Compound; Symmetry; Case; Functional; Volume [Å³/atom]; experiment
2H-I2Pb; -; -; r²SCAN+rVV10; 42.6; volume 41.79 Å³/atom (diffraction)
TiWPtAl3; Amm2; -; GGA-PBEsol; 14.9; -
I4Rb2Se; I4/mmm, No. 139; -; SevenNet-0 (machine-learned potential); 49.3; -
hexagonal GePd2; P-62m, No. 189; -; GGA-PBEsol; 14.7; -
CoIn2Y; Cmcm, No. 63; -; MACE-MPA-0 (machine-learned potential); 20.8; -
MgSe5Sn4; R-3m, No. 166; +1% biaxial strain in the (0001) plane; SCAN+rVV10; 26.0; -
InN4Sc3; I4/mmm, No. 139; -; HSE; 11.6; -
Cl6Cs2Po; Fm-3m, No. 225; -; rMS-RPBEl; 42.2; -
CHf3N3Zr; Pm-3m, No. 221; -; r²SCAN; 11.9; -
Br3Cl5Sr4; Pm, No. 6; -; GGA-PBEsol; 31.1; -
C2HfN2Ti3; Cmmm, No. 65; -; r²SCAN+SOC; 10.4; -
Hf2S2Se4Sn; P3m1, No. 156; -1.5% biaxial strain in the (0001) plane; optB88-vdW; 24.4; -